Simulation summary

At the r2SCAN+rVV10 level, Hg3SCl2 (P-1) shows a formation energy of -0.6 eV/atom.
At the r2SCAN+U level, Na4Fe7O12 (sodium iron oxide) (C2, #5) shows a formation energy of -1.7 eV/atom.
According to DFT-r2SCAN, NiPdO2 (nickel palladium oxide) (R-3m, #166) has a formation energy of -0.9 eV/atom.
At the DFT-r2SCAN level, Na2LiVO4 (sodium lithium vanadium oxide) (Pc, #7) shows a formation energy of -2.4 eV/atom.
At the DFT-r2SCAN level, Ca3B10C4 (Amm2, #38) (non-spin-polarized) shows a formation energy of -0.4 eV/atom.
At the DFT-r2SCAN level, half-Heusler RhHfAs shows a formation energy of -1.1 eV/atom.
At the DFT-r2SCAN level, Ca2TiO4 (calcium titanium oxide) (Fddd, #70) shows a formation energy of -3.3 eV/atom.
According to DFT-PBE, the Li-Al compound Li3Al (P63/mmc, #194) has a formation energy of -0.1 eV/atom.
According to DFT-r2SCAN, MnSnO3 (manganese tin oxide) (R3c, #161) has a formation energy of -1.9 eV/atom.
According to DFT-r2SCAN, KPt2Si2 (potassium platinum silicide) (I4/mmm, #139) (non-spin-polarized) has a formation energy of -0.5 eV/atom.
At the DFT-PBE level, NiAs-type PdSb shows a formation energy of -0.4 eV/atom.
According to HSEsol, Ca2SiSe4 (Pnma) has a formation energy of -1.5 eV/atom.
According to r2SCAN+U, KCuCoF6 (potassium copper cobalt fluoride) (P4/nmm, #129) has a formation energy of -2.3 eV/atom.
According to r2SCAN+D4, HfONH (Pnma) has a formation energy of -2.1 eV/atom.
According to DFT-r2SCAN, PbBO3 (R-3, #148) has a formation energy of -1.9 eV/atom.
At the HSE06+D3 level, Pt2IBr7 (P1) shows a formation energy of -0.1 eV/atom.
At the DFT-r2SCAN level, Fe3CoP8 (P2/m) shows a formation energy of -0.4 eV/atom.
At the DFT-r2SCAN level, Mn2Ni3Si3 (P63/mcm) shows a formation energy of -0.3 eV/atom.
At the DFT-PBEsol level, ScBeCH (R-3m, #166) shows a formation energy of -0.5 eV/atom.
According to DFT-r2SCAN, NiSn(BO3)2 (R-3) has a formation energy of -2.1 eV/atom.
According to DFT-PBE, Co3P (cobalt phosphide) (I-4, #82) has a formation energy of -0.3 eV/atom.
According to DFT-PBEsol, vulcanite (CuTe) has a formation energy of 0.0 eV/atom. When CuTe (Pmmn) is measured, the formation enthalpy is -23.19 kJ/mol (powder, 298 K, high-speed emf).
At the r2SCAN+U level, KCuCrF6 (potassium copper chromium fluoride) (P4mm, #99) shows a formation energy of -2.7 eV/atom.
According to DFT-PBE, scheelite SrWO4 (I41/a) has a formation energy of -2.7 eV/atom. Experimentally, SrWO4 (I41/a) has a formation enthalpy of -393 kcal/mol (298 K).
According to DFT-r2SCAN, V2OsN (vanadium osmium nitride) (P-6m2, #187) has a formation energy of -0.7 eV/atom.
At the DFT-PBE level, BiVO4 (Ama2) shows a formation energy of -1.9 eV/atom.
At the r2SCAN+rVV10 level, LiFeI4 (lithium iron iodide) (I-4, #82) shows a formation energy of -0.7 eV/atom.
According to DFT-r2SCAN, NaAlC2O6 (R-3, #148) has a formation energy of -2.1 eV/atom.
At the DFT-HSE06 level, Cs2Te5 (cesium telluride) (Cmcm, #63) shows a formation energy of -0.6 eV/atom.
At the DFT-r2SCAN level, U2O2Se (P-3m1, #164) shows a formation energy of -2.9 eV/atom.
At the DFT-PBE level, VC2 (vanadium carbide) (P6/mmm, #191) (non-spin-polarized) shows a formation energy of 0.7 eV/atom.
At the DFT-r2SCAN level, TlPb2F5 (Cmcm) shows a formation energy of -2.3 eV/atom.